Computed values

Formula, Symmetry, Case, Theory, Remark, Result, measured
rhombohedral PtMo4, R-3m, -, PET-OMat-S (machine-learned potential), -, formation energy 0.04 eV/atom, -
orthorhombic Al4AuRu3, Pmmm, -, PBEsol+DMFT, -, calculated band gap 0.00 eV, -
D022 Ni3Ta, I4/mmm, +2.4% biaxial strain in the (100) plane, DFT-r2SCAN, -, "density of states within about 0.2 eV of the Fermi level 0.378 states/eV per atom; mean Fermi velocity 4.398 10⁵ m/s; energy relative to the unstrained cell 11.36 meV/atom; mean in-plane stress, positive in tension 6.056 GPa", -
hexagonal Cu3NbTi2, P-6m2, -, vdW-DF3-opt1, doubtful: it includes the strain energy of another functional's geometry, formation energy 0.14 eV/atom, -
Rb2SrSnS4, I-42m, -, r2SCAN+D3(BJ), -, volume 28.6 Å³/atom, -
hexagonal PbNi3, P63/mmc, -, EAM (force field), doubtful: it relaxed to a cell whose proportions differ from the given one's by over 8%, shear modulus (Hill average) 13.95 GPa; Young's modulus (Hill average) 39.88 GPa; elastic constant C11 94.20 GPa; elastic constant C12 89.23 GPa; elastic constant C13 85.32 GPa; elastic constant C33 175.1 GPa, -
rhombohedral Al3Ga3B2Sb8, R3m, -, DFT-r2SCAN, without LO-TO splitting, highest zone-center phonon 565 cm-1, -
monoclinic TiCdCu2STe3, Cm, -, DFT-r2SCAN, -, mean distance from the Ti site to its 4 nearest neighbours 2.551 Å, -
tetragonal InGa3Ba, I4mm, -, DFT-PBEsol, -, formation energy -0.44 eV/atom, -
rhombohedral ordered Mg0.5Zn0.5S, R3m, -1.5% biaxial strain in the (0001) plane, PBEsol on HSE06 bands with spin–orbit coupling, -, "electron mobility at 300 K (mean over directions) 329.6 cm²/(V s); electron mobility at 300 K (in the strained plane, on average) 332.0 cm²/(V s); electron mobility at 300 K (normal to the strained plane) 324.6 cm²/(V s); hole mobility at 300 K (mean over directions) 25.13 cm²/(V s); hole mobility at 300 K (in the strained plane, on average) 33.65 cm²/(V s); hole mobility at 300 K (normal to the strained plane) 8.094 cm²/(V s)", -
orthorhombic GaCuRhCa2, Imm2, at 0.5 GPa, r2SCAN+SOC, -, calculated band gap 0.00 eV, -
tetragonal Rh4TiAl3, P4/mmm, on the lattice of Mg3TiRh4, DFT-PBEsol, -, density of states within about 0.2 eV of the Fermi level 0.599 states/eV per atom, -
NiAs-type scandium monotelluride, P63/mmc, +1% uniaxial strain along [1-100], DFT-HSE06, without LO-TO splitting, highest zone-center phonon 211 cm-1, -
cubic RuHfK2O6, Fm-3m, -, SevenNet-0 (machine-learned potential), -, lowest optical phonon at the zone centre (negative if imaginary) 38.83 cm⁻¹, -
ZnIn2HfO6, R3, on the lattice of ZnIn2GeO6, DFT-PBEsol, without LO-TO splitting, highest zone-center phonon 717 cm-1, -
cubic Cr4MnCaSe8, F-43m, +1% uniaxial strain along [111], DFT-r2SCAN, -, volume 23.1 Å³/atom, -
SiGe3N4, Pm, -, DFT-r2SCAN, -, static dielectric constant 9.4, -
orthorhombic GaZnNi, Pmmm, -, SevenNet-0 (machine-learned potential), -, formation energy -0.30 eV/atom, -
tetragonal YTeCl, P4/nmm, -, DFT (LDA), -, hole mass (harmonic mean over directions) 0.336 m_e, -
trigonal Al6N2P3As, P3m1, -, DFT-PBEsol, -, shear modulus (Hill average) 42.47 GPa; Young's modulus (Hill average) 111.4 GPa; elastic constant C11 149.0 GPa; elastic constant C12 71.66 GPa; elastic constant C13 61.23 GPa; elastic constant C33 207.0 GPa, -
tetragonal Zn2Ru4ZrGe, P4/mmm, -, DFT-r2SCAN, -, density of states within about 0.2 eV of the Fermi level 0.901 states/eV per atom, -
trigonal Al3PSb2, P3m1, +0.8% uniaxial strain along [0001], PET-OMAD-S (machine-learned potential), -, volume 26.1 Å³/atom, -
cubic SnNi4Ag, F-43m, -, PBEsol+DMFT, -, largest lasting moment of a d shell in the paramagnet 0.171 μB; largest instantaneous moment of a d shell 0.999 μB; mass enhancement of the quasiparticles 1.757, -
triclinic Ni3Pt3Co3WMn2, P-1, -, DFT (LDA), doubtful: it includes the strain energy of another functional's geometry, formation energy -0.06 eV/atom, -
tetragonal InTa3, P4/mmm, -, rev-vdW-DF2, without LO-TO splitting, highest zone-center phonon 180 cm-1, -
cubic Fe4TiSc, F-43m, -, DFT-r2SCAN, doubtful, density of states within about 0.2 eV of the Fermi level 0.390 states/eV per atom; spin polarisation near the Fermi level -14.95 %; largest spin moment on one atom 2.539 μB, -
tetragonal GaAuTe2, I-42d, -, PBEsol+SOC, without LO-TO splitting, highest zone-center phonon 198 cm-1, -
orthorhombic cesium lead bromide, -, +2.4% uniaxial strain along [100], PET-OMAD-S+D3(BJ) (machine-learned potential), -, volume 34.5 Å³/atom, "unstrained CsPbBr3 (Pnma): volume 39.66 Å³/atom (293 K, diffraction)"
Ba2V3O9, P21, +0.5% biaxial strain in the (001) plane, HSE12, -, magnetic moment 0.07 μB/atom, -
Ga2AlSb2As, Imm2, -, mBEEF, -, electron effective mass 0.06 m_e, -
beta-aluminum titanate, Cmcm, +2.4% uniaxial strain along [010], DFT-PBEsol, -, "energy relative to the unstrained cell 4.903 meV/atom; uniaxial stress, positive in tension 6.415 GPa", -
monoclinic ordered GeSe0.5S0.5, Cm, -, rVV10, doubtful: it relaxed to a cell whose proportions differ from the given one's by over 8%, bulk modulus 31 GPa, -